Computed values

Task: estimate the DFT (LDA) result for w-AlN:In with In at 25% of cation sites, filling adjacent (0001) cation layers successively (variable-cell relaxation to zero stress, Al₃₆In₁₂N₄₈ supercell) (remark: not checked against measurements).
Answer: lattice parameter a 3.180 Å and unit-cell edge c 5.189 Å

Task: estimate the DFT-r2SCAN result for cubic RuAl intermetallic (Pm3̄m) (hydrostatic stress fixed at σ_h = 2 GPa, tensile).
Answer: lattice parameter a 2.990 Å
Experiment gives RuAl (Pm-3m) at ambient pressure a = 2.992 Å (quoted from Fleischer et al.).

Task: estimate the DFT-r2SCAN result for ZrO₂:Ba (Pca2₁, 6.25% cation-site substitution, 3.12% of O sites vacant for charge balance) (fully relaxed Zr₃₀Ba₂O₆₂ supercell, one special quasi-random structure) (remark: not checked against measurements).
Answer: lattice parameter a 5.331 Å, lattice parameter b 5.072 Å and unit-cell edge c 5.160 Å

Task: estimate the r2SCAN+rVV10 result for SrTiO₃ crystallized in a perovskite lattice ((001) film at 0% biaxial strain, space group Cc, pseudocubic axes a ≤ b) (remark: not checked against measurements; its symmetry isn't settled).
Answer: lattice parameter a 3.897 Å, b 3.897 Å, cell parameter along the c axis 3.899 Å, V per formula unit 59.22 Å³ and mean octahedron–anion–octahedron bond angle 173.0 degrees

Q: What does r2SCAN+rVV10 give for polar o-HfO₂ (Pca2_1) with a cation sublattice that is 12.5% Mo and 6.25% vacant, the vacancies compensating the Mo (fully relaxed Hf₂₆Mo₄O₆₄ supercell, one special quasi-random structure) (remark: not checked against measurements)?
A: The lattice parameter a is 5.262 Å, the lattice parameter b is 4.993 Å and the unit-cell edge c is 5.051 Å.

Q: What does DFT-PBEsol give for perovskite SrHfO3 with 1 Al for Hf and 1 Ta for Hf in 8 formula units (lowest arrangement found, stress-free, space group P-1, pseudocubic axes a ≤ b ≤ c) (remark: not checked against measurements)?
A: The lattice parameter a is 4.024 Å, the b is 4.026 Å, the cell parameter along the c axis is 4.035 Å, the V per formula unit is 65.37 Å³, the mean octahedron–anion–octahedron bond angle is 161.3 degrees and the largest deviation of α, β or γ from 90° is 0.1 degrees.

Q: What does r2SCAN+rVV10 give for HfO₂:Ni (Pca2₁, 6.25% cation-site substitution, 3.12% of O sites vacant for charge balance) (fully relaxed Hf₃₀Ni₂O₆₂ supercell, one special quasi-random structure) (remark: not checked against measurements)?
A: The lattice parameter a is 5.209 Å, the lattice parameter b is 5.017 Å and the unit-cell edge c is 5.057 Å.

Q: What does DFT-PBEsol give for wurtzite Ga₀.₇₅Sc₀.₂₅N alloyed with La at 4.17% of the cation sites (fully relaxed Ga₃₄Sc₁₂La₂N₄₈ supercell, one special quasi-random structure) (remark: not checked against measurements)?
A: The lattice parameter a is 3.304 Å and the unit-cell edge c is 5.223 Å.